DFT results

Ca3Mg2Zn in P4/mmm by r2SCAN => volume 29 Å³ per atom
tetragonal K2UWO6 in I4/mmm by r2SCAN+U => volume 14 Å³ per atom
orthorhombic Mn2FeSn3 in Cmmm by r2SCAN => volume 19 Å³ per atom
BaNi2Al2 in P4/nmm by r2SCAN => volume 20 Å³ per atom
monoclinic CuGa2Cl8 in P2_1/c by r2SCAN+rVV10 => volume 25 Å³ per atom [experimental value: volume = 26.94 Å³/atom (diffraction)]
LaPt3Ge2 in P63/mmc by r2SCAN => volume 19 Å³ per atom
orthorhombic CsCmGeS4 in P2_12_12_1 by r2SCAN+rVV10 => volume 28 Å³ per atom
orthorhombic LaZn7Al5 in Imm2 by r2SCAN => volume 17 Å³ per atom
orthorhombic Ti3Cr2Ga6 in Pmmn by r2SCAN => volume 15 Å³ per atom
monoclinic Rb2PbSn2S4 in C2/m by r2SCAN+rVV10 => volume 29 Å³ per atom
CaAg2Au4Al in R-3m by r2SCAN => volume 18 Å³ per atom
rhombohedral Cs2TiW3O12 in R-3m by r2SCAN => volume 15 Å³ per atom
orthorhombic La3Rh4Ga2Si2 in Immm by r2SCAN => volume 20 Å³ per atom
YScS in Pmmn by r2SCAN => volume 23 Å³ per atom
trigonal ordered Cs0.5K0.5SnSb in P3m1 by r2SCAN+rVV10 => volume 38 Å³ per atom
tetragonal VWN in P4/nmm by r2SCAN => volume 11 Å³ per atom